Calculated properties

Formula	Symmetry	Case	expt.	Functional	Remark	Result
tetragonal SrAgPtSi2	I-4m2	-	-	rMS-RPBEl	-	electronic DOS in a window of about ±0.2 eV centered on the Fermi energy 0.460 states/eV per atom
trigonal Cd3Sb2	P-3m1	in the In3Sb2 lattice	-	LDA	-	electronic DOS in a window of about ±0.2 eV centered on the Fermi energy 0.488 states/eV per atom
monoclinic MgAu2Al	Cm	-	-	HISS+SOC	-	electronic DOS in a window of about ±0.2 eV centered on the Fermi energy 0.187 states/eV per atom; mean Fermi speed 12.06 10⁵ m/s
rhombohedral Mg2Sn3	R-3m	-	-	HSE06	doubtful	electronic DOS in a window of about ±0.2 eV centered on the Fermi energy 0.383 states/eV per atom
Ca4GeP	P4/mmm	-	-	PBEsol	-	electronic DOS in a window of about ±0.2 eV centered on the Fermi energy 0.434 states/eV per atom; isotropic shear modulus μ (Hill approximation) 25.88 GPa; VRH Young's modulus 64.59 GPa; elastic stiffness constant C11 75.97 GPa; elastic stiffness constant C12 36.82 GPa; elastic stiffness constant C13 15.88 GPa
monoclinic ZnAu2Sn	Pm	-	-	WC	-	electronic DOS in a window of about ±0.2 eV centered on the Fermi energy 0.316 states/eV per atom; mean Fermi speed 9.069 10⁵ m/s
AgCuZnPbSe4	I-4	-	-	r²SCAN+rVV10+SOC	-	electronic DOS in a window of about ±0.2 eV centered on the Fermi energy 0.234 states/eV per atom
Co4N	Pm-3m	+1.6% biaxial strain in the (001) plane	Co4N (Pm-3m): ordered moment 1.48 μB (film, for Co, 300 K, XMCD)	LDA	-	electronic DOS in a window of about ±0.2 eV centered on the Fermi energy 1.453 states/eV per atom; degree of spin polarisation around E_F -75.59 %; largest atomic spin magnetic moment 1.858 μ_B
PdNO2Cl6	Cmmm	at 1.5 GPa	-	r2SCAN	-	electronic DOS in a window of about ±0.2 eV centered on the Fermi energy 0.581 states/eV per atom; degree of spin polarisation around E_F -66.81 %; largest atomic spin magnetic moment 0.134 μ_B
C15 TiCr2	-	-	-	HISS	-	electronic DOS in a window of about ±0.2 eV centered on the Fermi energy 0.303 states/eV per atom
tetragonal CdSn3	I4/mmm	in the InSn3 lattice	-	WC	doubtful	electronic DOS in a window of about ±0.2 eV centered on the Fermi energy 0.523 states/eV per atom; mean Fermi speed 9.884 10⁵ m/s
Ba2PtAu	Amm2	-	-	N12	-	electronic DOS in a window of about ±0.2 eV centered on the Fermi energy 0.544 states/eV per atom; mean Fermi speed 5.218 10⁵ m/s
tetragonal CaRh2ZnSi	I4mm	at 5 GPa	-	r2SCAN	-	electronic DOS in a window of about ±0.2 eV centered on the Fermi energy 0.204 states/eV per atom
cubic ZrNiCu4	F-43m	in the ZrAuCu4 lattice	-	HISS	-	electronic DOS in a window of about ±0.2 eV centered on the Fermi energy 0.339 states/eV per atom
monoclinic Ba2N2I	C2/c	-	-	HSE06	-	electronic DOS in a window of about ±0.2 eV centered on the Fermi energy 0.168 states/eV per atom
hexagonal La2PtPdP2	P-6m2	-	-	PBEsol	-	electronic DOS in a window of about ±0.2 eV centered on the Fermi energy 0.361 states/eV per atom
tetragonal Sr2Si3Al5	P-4m2	in the Sr2Ga3Al5 lattice	-	HSE06	doubtful	electronic DOS in a window of about ±0.2 eV centered on the Fermi energy 0.337 states/eV per atom
Sn2SiGe2	R3m	at 8 GPa	-	PBEsol	-	electronic DOS in a window of about ±0.2 eV centered on the Fermi energy 0.123 states/eV per atom
ZrRhAl2	P4/mmm	-	-	PBEsol	-	electronic DOS in a window of about ±0.2 eV centered on the Fermi energy 0.621 states/eV per atom; mean Fermi speed 4.326 10⁵ m/s; isotropic shear modulus μ (Hill approximation) 63.50 GPa; VRH Young's modulus 166.3 GPa; elastic stiffness constant C11 206.3 GPa; elastic stiffness constant C12 144.3 GPa
tetragonal Ca3AuSn2	P4/mmm	-	-	HSE06	-	electronic DOS in a window of about ±0.2 eV centered on the Fermi energy 0.388 states/eV per atom
Y4NiCu3	P4/mmm	-	-	r2SCAN	-	electronic DOS in a window of about ±0.2 eV centered on the Fermi energy 0.671 states/eV per atom
rhombohedral CaPdCuGa	R3m	-	-	PBEsol	-	electronic DOS in a window of about ±0.2 eV centered on the Fermi energy 0.451 states/eV per atom; mean Fermi speed 7.448 10⁵ m/s; isotropic shear modulus μ (Hill approximation) 28.43 GPa; VRH Young's modulus 73.84 GPa; elastic stiffness constant C11 150.1 GPa; elastic stiffness constant C12 68.91 GPa
HfZr2N	C2	-0.5% uniaxial strain along [100]	-	HSE06	-	electronic DOS in a window of about ±0.2 eV centered on the Fermi energy 0.232 states/eV per atom; strain energy per atom 0.286 meV per atom; σ (uniaxial, tension positive) -0.993 GPa
Rh2Cu3Al3	P-62m	-	-	optB88-vdW	-	electronic DOS in a window of about ±0.2 eV centered on the Fermi energy 0.302 states/eV per atom